Calculated properties

trigonal ordered In<sub>0.125</sub>Al<sub>0.875</sub>N (P3m1, #156), +1% (10-10) biaxial strain; PBEsol; theoretical band gap 1.29 eV
orthorhombic SrCdAsI (Pmm2, #25); PBEsol0; theoretical smallest direct gap 2.591 eV
orthorhombic ordered Sn<sub>0.5</sub>Si<sub>0.5</sub>O<sub>2</sub> (Cmmm, #65), -0.8% (100) biaxial strain; PBE; energy relative to the unstrained cell 2.025 meV/atom; mean in-plane stress, positive in tension -3.934 GPa
hexagonal Al<sub>3</sub>V<sub>3</sub>N<sub>8</sub> (P-6, #174), under uniaxial strain of -1.6% in the [1-100] direction; PBEsol; volume 12.4 Å³ per atom
antifluorite Li<sub>2</sub>Te, under uniaxial strain of +1.5% in the [001] direction; PBE; energy relative to the unstrained cell 0.566 meV/atom; uniaxial stress, positive in tension 0.587 GPa
rhombohedral PbSi<sub>4</sub>CGe<sub>4</sub> (R3m, #160); LAK; theoretical band gap 0.00 eV
hexagonal V$_{3}$Mn$_{3}$YGe$_{6}$ (P6mm); PET-OMat-S (machine-learned potential); lowest optical phonon at the zone centre (negative if imaginary) 104.9 cm⁻¹
MgAgAl2 (P-6m2), at 6 GPa; PBE; volume 21.1 Å³ per atom
tetragonal MgPbO<sub>2</sub> (P4mm, #99); vdW-DF-C09; theoretical smallest direct gap 1.972 eV
NaSb (P4/mmm); SevenNet-l3i5 (machine-learned potential); lowest optical phonon at the zone centre (negative if imaginary) 88.29 cm⁻¹
tetragonal BaSrHfTiO<sub>6</sub> (P4/nmm, #129); r²SCAN; formation energy -3.51 eV per atom
monoclinic W<sub>2</sub>Mo<sub>2</sub>SeS<sub>7</sub> (Cm, #8), +1% (100) biaxial strain; GFN1-xTB (tight binding); volume 17.8 Å³ per atom
rock-salt NaCl (Fm-3m, #225); GW (G₀W₀@PBE); theoretical smallest direct gap 7.853 eV [measured: band gap 9.0 eV]
ZrO2 (P42/nmc); r²SCAN; volume 11.3 Å³ per atom [measured: volume 11.13 Å³/atom (diffraction)]
cubic perovskite YAlO3 (Pm-3m); PBEsol; theoretical smallest direct gap 3.388 eV
hexagonal Ta<sub>4</sub>VN<sub>5</sub> (P-6m2, #187); r²SCAN; lattice constant a 2.911 Å; lattice constant c 14.19 Å; density 13.47 g/cm³; mean distance to the nearest neighbour 2.190 Å; shortest distance from Ta to its first shell of neighbours 2.209 Å; longest distance from Ta to its first shell of neighbours 2.224 Å
tetragonal ordered In<sub>0.5</sub>Ga<sub>0.5</sub>Te (I4/mcm, #140), +2.4% (001) biaxial strain; PBEsol; volume 29.5 Å³ per atom
tetragonal CrNi<sub>2</sub>Pb<sub>3</sub> (I4<sub>1</sub>/amd, #141); PBE; net magnetic moment 0.00 μB per atom
TaMnB4 (Pmmm); LDA; density of states within about 0.4 eV of the Fermi level 0.407 states/eV per atom; largest spin moment on one atom 1.794 μB
tetragonal TiNb<sub>2</sub>N<sub>3</sub> (I4/mmm, #139), uniaxially strained by +2% along [110], zero transverse strain; PBE; density of states within about 0.2 eV of the Fermi level 0.491 states/eV per atom; energy relative to the unstrained cell 7.803 meV/atom; uniaxial stress, positive in tension 11.54 GPa
monoclinic TiVO<sub>4</sub> (P2<sub>1</sub>/m, #11), (100) plane strained biaxially by -4.5%, remaining dimensions unchanged; PBE (remark: doubtful); hole mass (harmonic mean over directions) 4.972 m_e
monoclinic ZrHf<sub>3</sub>Si<sub>2</sub>Ge<sub>2</sub> (Pm, #6); PBEsol; mean distance from the Hf site to its 7 nearest neighbours 2.771 Å
bcc Li; PBE; elastic constant C44 11.55 GPa; Poisson's ratio (Hill average) 0.358 [measured: C44 10.8 GPa (bcc, 78 K), Poisson's ratio 0.359 (bcc)]
zinc-blende ZnS, under uniaxial strain of +0.8% in the [001] direction; PBEsol; mean electron effective mass 0.17 electron masses [measured: unstrained ZnS (cubic, F-43m): electron mass 0.34 m_e]